When In2GaAl3N6 (P3m1) is calculated with PBE, the aggregate shear-wave velocity VS is 4.042 km/s and the elastic-constant Debye temperature TD is 576.7 K. We ran PBE+D3(BJ) on CdTe (P63/mmc) and found that its mean atomic volume is 27.4 Å³/atom. Measurements on CdTe (F-43m) find a volume of 34.01 Å³/atom (diffraction). When Ge8SSe3Te4 (Pm) (+1.6% uniaxial strain along [010]) is calculated with LDA, the average electron effective mass is 0.33 mₑ. We ran PBE on Ti2NbVO8 (Cmm2, no. 35) (+3.6% uniaxial strain parallel to [010]) and found that its d_max from O to its first coordination shell is 2.157 Å and its strain averaged over the two transverse directions is -0.332 %. When Ga2NAs (P3m1, no. 156) ((0001) biaxial strain, ε∥ = +2.4%, ε⊥ = 0) is calculated with PBEsol, the mean NN distance is 2.113 Å, the shortest N–neighbor distance in the first coordination shell is 1.956 Å and the d_max from N to its first coordination shell is 2.171 Å. When Cu2CdSnO4 (C2/m, no. 12) (+1.5% (001) biaxial strain) is calculated with HSEsol, the calculated lowest direct bandgap is 1.611 eV. When Ca3AsPO7 (I4mm, no. 107) is calculated with BLYP, the average DOS within approximately ±0.4 eV of the Fermi level is 0.101 states/eV per atom. We ran HSEsol on In3Ga2AlSb6 (P3m1) (P3m1 order with 25% unlike pairs) (remark: doubtful: the step to a band edge, which was taken from another method's bands, may not hold here) and found that its calculated energy gap is 0.23 eV. We ran GFN1-xTB (tight binding) on wurtzite AlP (P63mc) and found that its single-crystal elastic constant C44 is 30.64 GPa, its Hill-averaged Poisson ratio is 0.271, its Vickers hardness (empirical model) is 5.580 GPa, its polycrystalline longitudinal sound velocity is 7.252 km/s, its aggregate shear-wave velocity VS is 4.064 km/s and its elastic-constant Debye temperature TD is 484.2 K. In the lab, AlP (F-43m) shows a Debye temperature of 687 K (300 K). In the lab, AlP (zincblende, F-43m) shows a Knoop hardness of 500 kgf/mm², or 4.9 GPa. We ran PBEsol on Li2VNbO6 (R-3, no. 148) and found that its modulus of rigidity (Hill average) is 103.2 GPa, its Young's modulus E in the Hill approximation is 251.5 GPa, its single-crystal elastic constant C11 is 286.3 GPa, its single-crystal elastic constant C12 is 57.00 GPa and its single-crystal elastic constant C13 is 90.61 GPa. We ran LDA on C14 Laves phase NbFe2 (P63/mmc) (remark: doubtful) and found that its net magnetic moment μ is 0.14 Bohr magnetons per atom. When SmCo2Ge2 (I4/mmm, no. 139) (-1.6% (001) biaxial strain) is calculated with PBEsol, the mean atomic volume is 15.6 Å³/atom.